{"formula": "BaRhPO6", "sg": "P312, No. 149", "xc": "SevenNet-0+D3(BJ) (machine-learned potential)", "formation energy [eV atom⁻¹]": -1.8}
{"formula": "TlSe-type KInS2", "xc": "GGA-PBEsol", "Debye characteristic temperature from elastic data [K]": 233.4}
{"formula": "ordered AlP0.2Sb0.8", "sg": "R3m, No. 160", "xc": "PET-OMat-S (machine-learned potential)", "formation energy [eV atom⁻¹]": -0.2}
{"formula": "ordered Sn0.5Ge0.5", "sg": "P6_3mc, No. 186", "case": "-0.5% [0001] uniaxial strain", "xc": "HSEsol", "theoretical bandgap [eV]": 0.0}
{"formula": "MgIn3", "sg": "I4/mmm, No. 139", "xc": "PET-OMAD-S (machine-learned potential)", "formation energy [eV atom⁻¹]": -0.1}
{"formula": "WAs2", "sg": "C2/m, No. 12", "xc": "r²SCAN", "minimum distance from As to its nearest neighbors [Å]": 2.432, "maximum first-shell As–neighbour separation r_max [Å]": 2.964}
{"formula": "HgSe", "sg": "P3221", "case": "-2.25% uniaxial strain along [1-100], other dimensions held", "xc": "HSE", "lowest optical phonon frequency at Γ (imaginary shown as negative) [cm^-1]": 27.90}
{"formula": "Sr4As2BrI", "sg": "R-3m, No. 166", "xc": "HISS", "second-order elastic constant C13 [GPa]": 16.57, "second-order elastic constant C33 [GPa]": 42.65, "second-order elastic constant C44 [GPa]": 16.26, "Voigt-Reuss-Hill Poisson ratio ν_VRH": 0.242, "v_L (polycrystal) [km s⁻¹]": 3.562, "speed of sound (shear waves, polycrystal) [km s⁻¹]": 2.079}
{"formula": "RhPt", "sg": "P4/nmm, No. 129", "xc": "HSE12", "lowest optical phonon frequency at Γ (imaginary shown as negative) [cm^-1]": 88.13}
{"formula": "CaMg2As2O8", "sg": "P-3, No. 147", "xc": "AM05", "theoretical smallest direct gap [eV]": 3.671}
{"formula": "RuAl", "sg": "P2_13, No. 198", "xc": "HSE", "theoretical bandgap [eV]": 0.0, "experiment": "RuAl (Pm-3m): band gap = 0 eV (metallic, no gap)"}
{"formula": "Cu4Co4Pt2MnNi", "sg": "I4/mmm, No. 139", "xc": "r²SCAN", "magnetization M [μ_B/atom]": 1.1}